1. TiPt3Si3Ge [Pm]: revTPSS mean density of states in a window of roughly ±0.2 eV centred on E_F 0.542 states/eV per atom
2. FeCoNi6 [P4/mmm]: PBEsol magnetic moment 1.04 μB per atom
3. CaMnAsBi [I4/mmm], +3% biaxial strain in the (001) plane: PBEsol magnetic moment 0.00 μB per atom
4. chalcopyrite CuAlSe2 [I-42d]: PBE computed E_g 0.86 eV [lab value: band gap 2.67 eV (295 K)]
5. FeCoB2 [Pmc21]: r2SCAN (remark: doubtful: it includes the strain energy of another functional's geometry) formation enthalpy -0.24 eV atom⁻¹
6. alpha-quartz GeO2, +0.75% uniaxial strain along [1-100]: HSE06@PBE computed smallest direct gap 5.338 eV [lab value: unstrained GeO2 (hexagonal, quartz type, P3121): band gap 6.6 eV]
7. ordered Ga0.5Al0.5Sb [P-4m2], -3% biaxial strain in the (001) plane: PET-OMAD-S (machine-learned potential) lowest optical phonon frequency at Γ (imaginary shown as negative) 54.41 cm^-1
8. BiScO3 [R-3c]: revTPSS cell volume per atom 13.3 Å^3/atom [lab value: BiScO3 (C2): volume 13.73 Å³/atom (diffraction)]